3R-tungsten(IV) sulfide (R3m), +1% uniaxial deformation along [0001] / PBE+D3(BJ) / atomic volume 17.5 Å³/atom [measured: unstrained WS2 (R3m): volume 17.74 Å³/atom (diffraction)]